crystal, symmetry, system, functional, remark, result, measured
Mg6SnO8, Fm-3m, -, r²SCAN, without LO-TO splitting, highest phonon wavenumber at q = 0 (without LO–TO splitting) 638 1/cm, -
Ti4SnPN2, P-6m2, -, vdW-DF3-opt1, -, density of electronic states g(E) within roughly 0.2 eV on either side of the Fermi level 0.529 states/eV per atom, -
Co1 Ir1 Sb2 Te2, P21, -, vdW-DF3-opt1, doubtful, hole effective mass mh* harmonically averaged over directions 0.291 m₀, -
Rh1 Sr2 Zn1, Amm2, -, SCAN, doubtful: it includes the strain energy of another functional's geometry, enthalpy of formation -0.3 eV per atom, -
Cd2 O8 Sn3, C2/m, -, SOGGA, doubtful: it includes the strain energy of another functional's geometry, enthalpy of formation -1.5 eV per atom, -
As3 Au4 Ba2 Ca2 P1, Cm, -, vdW-DF-C09, doubtful: it includes the strain energy of another functional's geometry, mixing energy relative to BaCaAu2As2 and BaCaAu2P2 in the P-3m1 structure 2.023 meV atom⁻¹, -
MoSi2-type Ti2Pd, I4/mmm, -, DFT-LDA, -, density of electronic states g(E) within roughly 0.2 eV on either side of the Fermi level 0.606 states/eV per atom; ⟨vF⟩ 4.192 10⁵ m/s, -
MgGa2SiN4, I-42m, at 9 GPa, r²SCAN+D3(BJ), without LO-TO splitting, highest phonon wavenumber at q = 0 (without LO–TO splitting) 857 1/cm, -
As1 Bi1 Ga2, I-42d, -, GGA-PBEsol, -, bulk elastic modulus 53 GPa, -
Eu1 Se1 Sn1 Te1, R-3m, -, PET-OMat-S (machine-learned potential), -, "elastic constant C44 32.73 GPa; Poisson's ratio from the Hill-averaged bulk and shear moduli 0.283; speed of sound (longitudinal, polycrystalline) 3.286 km s⁻¹; aggregate shear-wave velocity VS 1.809 km s⁻¹; elastic Debye temperature θD 189.8 K", -
Mo1 S6 Ta1 Zr1, P3m1, -, rVV10, -, density ρ 5.098 g cm⁻³; mean distance to the closest neighbouring atom 2.513 Å; cell parameter a 3.391 Å; c-axis lattice parameter 18.33 Å; average distance from the Zr site to its 6 nearest neighbors 2.554 Å, -
zinc indate, Imma, lattice parameters set to ZnGa2O4 values, HSE, -, calculated Eg (direct) 2.852 eV, -
Mg1 O2 Sn1, I4mm, "+1% equibiaxial strain in (100), other strain components zero", PET-OMat-S+D3(BJ) (machine-learned potential), -, wavenumber of the lowest-lying optical phonon at the Brillouin zone centre (negative if imaginary) 199.9 1/cm, -
Ag1 Au1 Cu2, I4/mmm, -, EAM (force field), -, average volume per atom 15 Å³/atom, -
N2 O1 Ta1 Y1, Ima2, -, GGA-PBEsol, -, enthalpy of formation -2.1 eV per atom, -
In2GeCl2Br2, Immm, -, rVV10, -, calculated bandgap 1.7 eV, -
I2 Li4 O1, I4/mmm, -, GGA-PBEsol, -, static relative permittivity 11, -
bismuth oxytelluride, I4/mmm, "+3% [001] uniaxial strain, lateral dimensions fixed", HSE, without LO-TO splitting, highest phonon wavenumber at q = 0 (without LO–TO splitting) 394 1/cm, -
Ba2FeO2F2, I4/mmm, on the lattice of Sr2FeO2F2, HSE03, -, maximum local spin moment 3.548 μB, -
F6 Mg1 Tl2 Zn1, Fm-3m, -, WC, -, me* 0.46 m₀, -
Cu1 Se3 Sr1 Y1, Cmcm, -, r²SCAN, -, me* 0.63 m₀, -
Al2 Cu1 Pd1 Ta2, C2/m, -, DFT-LDA, -, density of electronic states g(E) within roughly 0.2 eV on either side of the Fermi level 0.656 states/eV per atom, -
O4 Sn2 Ti1, P42/mbc, -, GGA-PBEsol, -, wavenumber of the lowest-lying optical phonon at the Brillouin zone centre (negative if imaginary) 24.68 1/cm, -
hexagonal lanthanum(III) oxide, P-3m1, uniaxially strained by +0.75% along [1-100], WC, -, average volume per atom 16 Å³/atom, unstrained La2O3 (Ia-3): volume = 18.62 Å³/atom (diffraction)
Ca2 Cl6 In1 K1, R3, lattice parameters set to KCa2InBr6 values, GGA-PBEsol, without LO-TO splitting, highest phonon wavenumber at q = 0 (without LO–TO splitting) 220 1/cm, -
MgTi2O4, Fd-3m, -1% uniaxial strain along [001], PET-MAD-S 1.6 (machine-learned potential), -, average volume per atom 11 Å³/atom, -
Pd2Ni, I4/mmm, +3% uniaxial strain along [001], OFR2, -, magnetization M 0.5 Bohr magnetons per atom, -
calcium acetylide, P42/mnm, -, GW (G0W0 from r²SCAN), -, calculated bandgap 4.2 eV, -
Cd1 Mg2 S5 Zn2, I-4m2, +3% equibiaxial strain in (001), r²SCAN, -, average volume per atom 22 Å³/atom, -
Sc2O2S, Immm, -, MACE-MPA-0 (machine-learned potential), -, elastic Debye temperature θD 503.0 K, -
Ni3 Si2, R-3m, -, MACE-MPA-0 (machine-learned potential), -, average volume per atom 12 Å³/atom, -
In1 S2 Sc1, R3m, -1.2% equibiaxial strain in (0001), BLYP, -, average volume per atom 24 Å³/atom, -